Simulation summary

formula; symmetry; functional; calculated energy band gap [eV]; measured
ordered MoGa0.5Al0.5B2; P-6m2; r²SCAN; 0.00; -
orthorhombic MgGeN2; Pna21; evGW0; 4.87; MgGeN2 (Pna21): band gap = 4.28 eV (film, optical transmittance)
lanthanum platinum silicide LaPtSi; I41md; r²SCAN; 0.00; band gap = 0 eV (tI12, a metal, no gap)
lanthanum gold oxide LaAuO2; R-3m; r²SCAN; 2.86; -
ThTiBr4Cl4; I-4; DD-r2SCANH with spin-orbit coupling; 4.31; -
P2O3S2; Pnn2; r2SCAN+rVV10; 4.88; -
ZnSbAsO6; P312; HSE06; 3.93; -
thallium indium antimonide Tl2InSb; P4/nmm; r²SCAN; 0.00; -
CsY(TeO3)2; P21/c; HSE06; 4.68; -
Cd2P2Se6; R-3; HSE06+D3; 2.30; band gap = 2.28 eV (rhombohedral)
K2SiAs2; Ibam; HSE06; 1.71; -
cesium lithium lead telluride CsLiPb2Te3; R3m; r²SCAN; 1.78; -
K3Ag3Sb2; R-3m; HSE06; 1.74; -
mercury vanadium oxide Hg3V2O8; P-1; r2SCAN+rVV10; 2.34; -
(NO2F)(ClF5); Cmc21; HSE06; 5.23; -
actinium zinc nitride AcZn3N3; R-3c; HSE06; 1.60; -
Mg(OH)F; Pmn21; r²SCAN; 5.85; -
titanium hydride TiH3; Pm-3n; LDA; 0.00; -
AlSiSe3; R-3; HSE06; 2.58; -
lanthanum tantalum oxide LaTaO4; Pbcm; HSE06; 4.14; -
cesium zinc fluoride CsZnF3; P63/mmc; HSE06; 7.28; -
barium manganese bismuth antimonide BaMn2BiSb; Cmcm; HSE06; 0.79; -
Cs3H(SH)2; C2; r2SCAN+rVV10; 3.24; -
LiIn2Te3I; Cm; HSE06; 1.90; -
Na2Ba2OTe2; I4/mmm; r2SCAN+rVV10; 1.97; -
Rb2PtH2I2; Pmm2; HSE06; 3.06; -
CaLa2GeI4; P-3m1; HSE06; 0.73; -
lanthanum lutetium silver telluride LaLuAg2Te4; Cmm2; HSE06; 1.29; -
potassium beryllium chromium fluoride K2BeCrF6; I4/mmm; r2SCAN+U; 2.64; -
magnesium palladium arsenide MgPd2As; Fm-3m; r²SCAN; 0.00; -
TlCa2SbTe4; C2/c; r2SCAN+rVV10; 1.29; -
MgH2; R3; GW (G0W0 from r2SCAN); 6.58; -